{"formula": "C₁₈H₄Cl₄As₄S₄", "sg": "P1̄, #2", "case": "-1.5% uniaxial strain parallel to [001]", "xc": "rVV10", "theoretical band gap [eV]": 0.8}
{"formula": "AlB2-type CrB2", "sg": "P6/mmm", "lab value": "ordered moment = 0.5 μB (hexagonal C32 (AlB2-type), single crystal, for Cr, neutron scattering)", "xc": "DFT-PBEsol", "density of states within about 0.2 eV of the Fermi level [states/eV per atom]": 0.865, "mean Fermi velocity [10⁵ m/s]": 2.686, "spin polarisation near the Fermi level [%]": 56.85, "largest spin moment on one atom [μB]": 0.556, "magnetocrystalline anisotropy (positive for an easy axis) [meV/atom]": 0.019, "magnetocrystalline anisotropy per volume (positive for an easy axis) [MJ/m³]": 0.416}
{"formula": "Mo-Pt-Cu compound MoPt₅Cu₄", "sg": "P4/mmm, #123", "xc": "EAM (force field)", "remark": "without LO-TO splitting", "highest zone-center phonon [cm-1]": 234}
{"formula": "ordered Ta₁.₅Nb₁.₅W", "sg": "Imm2, #44", "case": "at a pressure of 8 GPa", "xc": "DFT-r2SCAN", "lattice constant a [Å]": 3.216, "lattice constant b [Å]": 4.595, "lattice constant c [Å]": 18.21, "density [g/cm³]": 14.67, "mean distance to the nearest neighbour [Å]": 2.765, "shortest distance from Ta to its first shell of neighbours [Å]": 2.787}
{"formula": "Nb₇Ni₆ μ phase", "case": "at a pressure of 20 GPa", "xc": "DFT-r2SCAN", "volume [Å³/atom]": 13}
{"formula": "SrGeS₂", "sg": "P4/mmm, #123", "xc": "RPA@r²SCAN", "formation energy [eV/atom]": -1.3}
{"formula": "Zr-Ga compound Zr₂Ga₃", "sg": "Cmcm, #63", "xc": "DFT-PBEsol", "density of states within about 0.2 eV of the Fermi level [states/eV per atom]": 0.450, "shear modulus (Hill average) [GPa]": 68.39, "Young's modulus (Hill average) [GPa]": 172.3, "Poisson's ratio (Hill average)": 0.260, "longitudinal speed of sound in a polycrystal [km/s]": 5.383, "transverse speed of sound in a polycrystal [km/s]": 3.067}
{"formula": "Ag-Zn compound AgZn₅", "sg": "Cmmm, #65", "case": "-0.75% uniaxial strain parallel to [010]", "xc": "rev-vdW-DF2", "theoretical band gap [eV]": 0.0}
{"formula": "lithium gold iodide Li₃AuI₄", "sg": "Amm2, #38", "xc": "DFT-PBEsol", "remark": "without LO-TO splitting", "highest zone-center phonon [cm-1]": 332}
{"formula": "Hg₃Zn₃Se₄Te₂", "sg": "Cm, #8", "case": "ε_biax = +0.8% in the (100) plane", "xc": "SG4", "volume [Å³/atom]": 28}
{"formula": "KNaBeGeCl₆", "sg": "R3, #146", "case": "biaxially strained by +2% in the (0001) plane, cell otherwise fixed", "xc": "DFT-HSE06", "theoretical band gap [eV]": 5.3}
{"formula": "Fe-Pd-Ni compound FePd₂Ni₅", "sg": "I4/mmm, #139", "case": "at a pressure of 1.5 GPa", "xc": "DFT-r2SCAN", "reflectance at 589 nm [%]": 72.89, "refractive index at 589 nm": 2.200, "extinction coefficient at 589 nm": 4.713, "refractive index at 193 nm": 1.101, "extinction coefficient at 193 nm": 1.853}
{"formula": "C₃H₃BrN₂O₃", "sg": "P2₁/m, #11", "case": "ε_biax = -1% in the (001) plane", "xc": "r²SCAN+D3(BJ)", "volume [Å³/atom]": 12}
{"formula": "chalcopyrite CdSnP2", "sg": "I-42d", "case": "+3.6% shear strain between [110] and [001]", "xc": "DFT-PBEsol", "energy relative to the unstrained cell [meV/atom]": 4.190, "shear stress [GPa]": 1.491}
{"formula": "HfPdAg", "sg": "I4mm", "case": "-1% uniaxial strain along [110]", "xc": "DFT-r2SCAN", "density of states within about 0.2 eV of the Fermi level [states/eV per atom]": 0.343, "mean Fermi velocity [10⁵ m/s]": 5.646, "energy relative to the unstrained cell [meV/atom]": 1.348, "uniaxial stress, positive in tension [GPa]": -2.386}
{"formula": "TaW₃S₅Se₃", "sg": "Cm, #8", "xc": "vdW-DF-cx", "remark": "doubtful: it includes the strain energy of another functional's geometry", "formation energy [eV/atom]": -0.9}
{"formula": "PbMg₂Se₂Te", "sg": "P3m1, #156", "xc": "PET-OMAD-S (machine-learned potential)", "elastic constant C44 [GPa]": 34.82, "Poisson's ratio (Hill average)": 0.273, "longitudinal speed of sound in a polycrystal [km/s]": 3.860, "transverse speed of sound in a polycrystal [km/s]": 2.156, "elastic Debye temperature [K]": 245.9}
{"formula": "Hf-Fe-Co compound Hf₄Fe₃Co", "sg": "P4/mmm, #123", "xc": "DFT-PBEsol", "volume [Å³/atom]": 15}
{"formula": "copper chromium selenide CuCr₅Se₈", "sg": "F4̄3m, #216", "xc": "MACE-MPA-0 (machine-learned potential)", "shear modulus (Hill average) [GPa]": 21.69, "Young's modulus (Hill average) [GPa]": 58.79, "elastic constant C11 [GPa]": 89.93, "elastic constant C12 [GPa]": 56.80, "elastic constant C44 [GPa]": 25.97, "Poisson's ratio (Hill average)": 0.356}
{"formula": "Fe-Co compound Fe₇Co", "sg": "R3̄m, #166", "xc": "SevenNet-0 (machine-learned potential)", "formation energy [eV/atom]": 0.0}
{"formula": "SiC", "sg": "R3̄m, #166", "lab value": "SiC (R3m): volume = 10.33 Å³/atom (diffraction)", "xc": "GFN1-xTB (tight binding)", "volume [Å³/atom]": 12}
{"formula": "BaAlInPo₄", "sg": "P4₂22, #93", "xc": "SOGGA", "remark": "doubtful: the gap is so narrow that the bands may be inverted", "electron effective mass [m_e]": 0.19}
{"formula": "H3Se2", "sg": "P1", "case": "at 3 GPa", "xc": "HSE06+BSE", "binding energy of the lowest direct exciton [eV]": 0.754, "refractive index at 589 nm with excitons": 2.675}
{"formula": "uranium thallium selenide U₂TlSe₆", "sg": "Immm, #71", "xc": "DFT-r2SCAN", "density of states within about 0.2 eV of the Fermi level [states/eV per atom]": 0.229, "spin polarisation near the Fermi level [%]": 62.44, "largest spin moment on one atom [μB]": 2.018}
{"formula": "Pd-Co compound PdCo₆", "sg": "C2/m, #12", "xc": "PET-OMat-S (machine-learned potential)", "lowest optical phonon at the zone centre (negative if imaginary) [cm⁻¹]": 108.7}
{"formula": "BeCd₃SeTe₃", "sg": "Cm, #8", "xc": "r²SCAN+D4", "theoretical smallest direct gap [eV]": 1.269}
{"formula": "Mg₄In₂AsPN₈", "sg": "Pm, #6", "xc": "PET-OMat-S (machine-learned potential)", "bulk modulus [GPa]": 133}
{"formula": "In4Ga2Se5S", "sg": "P3m1", "case": "-2.4% uniaxial strain along [1-100]", "xc": "r²SCAN+D3(BJ)", "theoretical smallest direct gap [eV]": 1.033}
{"formula": "strontium gold germanide SrAuGe₃", "sg": "I4mm, #107", "xc": "DFT-PBEsol", "lowest optical phonon at the zone centre (negative if imaginary) [cm⁻¹]": 69.91}
{"formula": "hafnium zirconium chromium carbide HfZr₂CrC₄", "sg": "P1̄, #2", "case": "P1̄-type ordering", "xc": "MACE-MPA-0 (machine-learned potential)", "transverse speed of sound in a polycrystal [km/s]": 4.140, "elastic Debye temperature [K]": 598.4}
{"formula": "W-Re compound W₈Re", "sg": "I4/mmm, #139", "xc": "DFT-HSE06", "formation energy [eV/atom]": 0.0}
{"formula": "Pt-Ag-Zn compound Pt₄AgZn₃", "sg": "I4/mmm, #139", "case": "in the Pt₄CuZn₃ lattice", "xc": "rMS-RPBEl", "density of states within about 0.2 eV of the Fermi level [states/eV per atom]": 0.254}